Calculated properties

Compound; Space group; System; Method; Remark; Result; measured
Pb5SnSe6; P-3m1; neutral Pb vacancy (site 2 of 3), 36-atom cell; PBEsol; doubtful: the moment doesn't fit the electron count, so bands are partly filled on this k-mesh; "theoretical gap between filled and empty levels 0.000 eV; theoretical widest gap near the Fermi level 0.328 eV"; -
Sr2CuO2ClI; I4mm; -; r2SCAN; -; volume 20.8 Å³/atom; -
MgZr3Ni8; Cm; neutral Mg-on-Zr antisite (next to 1 Mg, 12 Ni and 3 Zr), 36-atom cell; r2SCAN; -; density of states within about 0.4 eV of the Fermi level 0.769 states/eV per atom; -
(100) RuCo2CuAl4 surface; I4/mmm; 9.8 Å film; HSE03; -; net magnetic moment 0.27 μB/atom; -
MgCd2Zn3Te6; Pmm2; As substituting for Te (site 3 of 6), 1 in 12; r2SCAN; -; "lattice constant a 4.424 Å; lattice constant b 4.424 Å; lattice constant c 18.95 Å; mean distance from the doped site to its 4 nearest neighbours 2.439 Å; change in volume per atom -2.056 %"; -
Ba3NiO4; R-3c; lanthanum incorporated on the barium sublattice, 1 in 12; PBEsol; -; substitution energy -1.58 eV; -
NiAs-type magnesium telluride; P63/mmc; tin incorporated on the tellurium sublattice, 1 in 36; PET-OMat-S (machine-learned potential); -; substitution energy 3.09 eV; -
ScRuIn; I4mm; -; r2SCAN; doubtful: the gap is so narrow that the bands may be inverted; hole mass (harmonic mean over directions) 0.368 m_e; -
(010) YWO4 surface; C2/c; 10.9 Å film; PBEsol; -; work function 3.55 eV; -
LaAu2; -; (110)-oriented slab, about 8 Å thick; HSE06; -; theoretical band gap 0.00 eV; -
(110) Fe5Pt3PdNi surface; P4mm; 3.8 Å film; EAM (force field); -; surface energy 2.36 J/m2; -
HgC4N2H4Br2; C2/m; neutral carbon antisite on the nitrogen site, 26-atom cell; M05-2X; doubtful; theoretical widest gap near the Fermi level 3.999 eV; -
Hf3Zr4TaN8; R-3m; Pb substituting for Zr (site 1 of 2), 1 in 8; r2SCAN; -; "lattice constant a 6.456 Å; lattice constant c 15.96 Å; mean distance from the doped site to its 6 nearest neighbours 2.530 Å; change in volume per atom 2.718 %"; -
CsAuTeSe2; C2/c; neutral gold antisite on the tellurium site, 30-atom cell, from the pure elements; LDA; doubtful: it includes the strain energy of another functional's geometry; formation energy 0.66 eV; -
KMnO4 (potassium permanganate); -; (001)-oriented slab, about 11 Å thick; HSE06; -; ionization energy 8.66 eV; -
NbIr; P4/mmm; lithium incorporated on the niobium sublattice, 1 in 16; r²SCAN+rVV10; -; density of states within about 0.4 eV of the Fermi level 0.777 states/eV per atom; -
hexagonal perovskite Ba5Ta4O15; -; hafnium incorporated on the barium sublattice (site 1 of 3), 1 in 5; r²SCAN+rVV10; doubtful: it includes the strain energy of another functional's geometry; substitution energy 4.37 eV; -
Ta3NbAu2; Fmm2; -; MACE-MPA-0 (machine-learned potential); doubtful: it relaxed to a cell whose proportions differ from the given one's by over 8%; volume 18.4 Å³/atom; -
SnSb2Te4; R-3m; tantalum incorporated on the tin sublattice, 1 in 4; B3PW91; -; "net spin moment of the cell 3 μB; largest spin moment on one atom 1.636 μB"; -
(100) CaLa2Pd surface; Pnma; 11.1 Å film; r²SCAN+rVV10+SOC; -; work function 2.80 eV; -
(110) Sc2RuSn surface; P4/mmm; 9.1 Å film; SCAN+rVV10; -; work function 4.09 eV; -
GeO2 (germanium dioxide); Pnma; -; evGW0@r²SCAN; -; theoretical band gap 6.07 eV; GeO2 (rutile, P42/mnm): band gap = 4.68 eV (10 K, optical absorption)
tavorite-type LiFeSO4F; -; neutral sulfur vacancy, 32-atom cell, from the pure elements; WC; doubtful: it includes the strain energy of another functional's geometry; formation energy 3.96 eV; -
Ca3SnF2; Cmcm; -; HSEsol; -; "theoretical widest gap near the Fermi level 1.446 eV; theoretical gap between filled and empty levels 1.446 eV"; -